As2O3 (C2, no. 5) by r²SCAN+D4 -> cell volume per atom 16.2 Å3/atom; vs experiment: As2O3 (P21/c): volume 15.30 Å³/atom (diffraction)
P2Ra2Zn (Ibam, no. 72) by r²SCAN+rVV10 -> cell volume per atom 30.2 Å3/atom
Fe2O3 (C2/m, no. 12) by r²SCANh -> cell volume per atom 10.9 Å3/atom; vs experiment: Fe2O3 (R-3c): volume 10.06 Å³/atom (diffraction)
MnPS3 (C2/m) by r²SCAN+rVV10 -> cell volume per atom 20.4 Å3/atom